[HSE06] CdGeSe2, two-dimensional crystal (remark: doubtful): ionization energy = 6.28 eV
[GFN1-xTB (tight binding)] Si3C in R3m, under uniaxial strain of -3% in the [0001] direction (remark: doubtful: it relaxed to a cell whose proportions differ from the given one's by over 8%): lowest optical phonon at the zone centre (negative if imaginary) = 121.4 cm⁻¹
[rev-vdW-DF2] Mo2SeTe3 in P3m1: volume = 24.0 Å³/atom
[Buckingham (force field)] TiO2(B) in C2/m, under uniaxial strain of +1.2% in the [001] direction: energy relative to the unstrained cell = 0.822 meV/atom, uniaxial stress, positive in tension = 1.922 GPa
[optB88-vdW] cubic TiBaO3, biaxially strained by +1.5% in the (001) plane: volume = 13.3 Å³/atom; vs lab value: unstrained TiBaO3 (Pm-3m): volume = 12.86 Å³/atom (diffraction)
[r2SCAN] ZnHgS2 in Cm, biaxially strained by -0.8% in the (001) plane: mean electron mass = 0.11 m_e
[LDA] GeSi2O6 in C2, -1.6% uniaxial strain along [001]: mean electron mass = 0.59 m_e
[PBEsol] Al2B2N3As in Amm2: volume = 12.2 Å³/atom
[PBE] CuPt-ordered Ga2AsSb in R3m: energy of formation = -0.23 eV/atom
[rev-vdW-DF2] InGa2B3As6 in P3m1: density = 5.851 g/cm³, mean distance to the nearest neighbour = 2.295 Å, lattice constant a = 3.487 Å, lattice constant c = 19.85 Å, mean distance from the As site to its first shell of neighbours = 2.501 Å
[r2SCAN] MoSnCu2Se6 in R3, fixed Cu2SnMoS6 cell: calculated band gap = 0.00 eV
[PBEsol+D3(BJ)] GaIn3Se4 in P3m1, under uniaxial strain of -0.75% in the [1-100] direction: calculated smallest direct gap = 0.301 eV
[PBEsol] AlYO3 in R32, under uniaxial strain of -1% in the [0001] direction: mean electron mass = 0.48 m_e
[WC] fluorite CdF2 in Fm-3m, uniaxially strained by -4.5% along [110], zero transverse strain (remark: doubtful): hole mass (harmonic mean over directions) = 2.889 m_e
[PBE] SiC in P-6m2: density of states within about 0.2 eV of the Fermi level = 0.290 states/eV per atom, mean Fermi velocity = 10.69 10⁵ m/s
[PBEsol] AgNbO3 in P4/mbm, +2% biaxial strain in the (001) plane, other dimensions held: energy relative to the unstrained cell = 10.68 meV/atom, mean in-plane stress, positive in tension = 7.376 GPa
[optB88-vdW] SnHfS4, two-dimensional crystal (remark: doubtful: it includes the strain energy of another functional's geometry): energy of formation = -1.07 eV/atom
[PBEsol] HfTi2CN2 in P3m1, biaxially strained by -1.2% in the (0001) plane: density of states within about 0.2 eV of the Fermi level = 0.346 states/eV per atom, energy relative to the unstrained cell = 5.330 meV/atom, mean in-plane stress, positive in tension = -6.907 GPa
[PBEsol] Al3CuPtRh in Pmmm: density = 7.691 g/cm³, mean distance to the nearest neighbour = 2.463 Å, lattice constant a = 2.812 Å, lattice constant b = 4.158 Å, lattice constant c = 8.170 Å, mean distance from the Rh site to its 8 nearest neighbours = 2.527 Å
[HSE06] CsBr2F in P4/mmm: calculated smallest direct gap = 3.219 eV
[r2SCAN] AlCu3 in Pmmn: lattice constant a = 4.191 Å, lattice constant b = 5.133 Å, lattice constant c = 4.484 Å, density = 7.492 g/cm³, mean distance to the nearest neighbour = 2.561 Å, shortest distance from Al to its first shell of neighbours = 2.566 Å
[PBE] Ca2OsCuO6 in Fm-3m: density = 5.865 g/cm³, mean distance to the nearest neighbour = 2.102 Å, lattice constant a = 7.867 Å, mean distance from the Cu site to its 6 nearest neighbours = 2.013 Å
[GLLB-SC] Sn2ScKO6 in Pmm2 (remark: doubtful): hole mass (harmonic mean over directions) = 3.775 m_e
[PBE] Ti2ZrBa3O9 in Cmmm, under uniaxial strain of +0.8% in the [100] direction: hole mass (harmonic mean over directions) = 1.317 m_e, energy relative to the unstrained cell = 0.620 meV/atom, uniaxial stress, positive in tension = 1.985 GPa
[GW (G0W0@PBEsol)] SnSiO4 in Pc: calculated smallest direct gap = 5.282 eV
[SevenNet-0+D3(BJ) (machine-learned potential)] ZnSnO2 in Cm: energy of formation = -1.30 eV/atom
[PBE+D3] ZnCdCaO3 in P3m1, biaxially strained by -1.5% in the (0001) plane: calculated band gap = 0.67 eV
[PET-OMat-S (machine-learned potential)] BiPd2InSb2 in R3m: volume = 24.4 Å³/atom
[PBEsol] PtNi3Ge2Si2 in Pm, +0.5% uniaxial strain along [010]: longest distance from Ge to its first shell of neighbours = 2.894 Å, mean transverse strain = -0.199 %
[PBE+D3(BJ)] GaInSSe in P-3m1: volume = 25.2 Å³/atom
[PBEsol] SnCoCuAg in F-43m: net moment = 0.16 μB/atom
[r2SCAN] SnS2 in I-42d, biaxially strained by +2.4% in the (001) plane: energy relative to the unstrained cell = 0.648 meV/atom, mean in-plane stress, positive in tension = 0.153 GPa